Simulation summary

| compound | symmetry | measured | method | energy of formation [eV/atom] |
|---|---|---|---|---|
| Ga₅Sb₂ | R3̄m, #166 | - | rev-vdW-DF2 | 0.04 |
| Au₃Rb₄Br | Im3̄m, #229 | - | r²SCAN | -0.71 |
| SiO₂ | Cc, #9 | formation enthalpy = -907.4 kJ/mol (298.15 K, assessed thermochemical data) | GGA-PBEsol | -2.85 |
| Mg₇NaK₆H₈F₁₃ | P4mm, #99 | - | r²SCAN | -2.35 |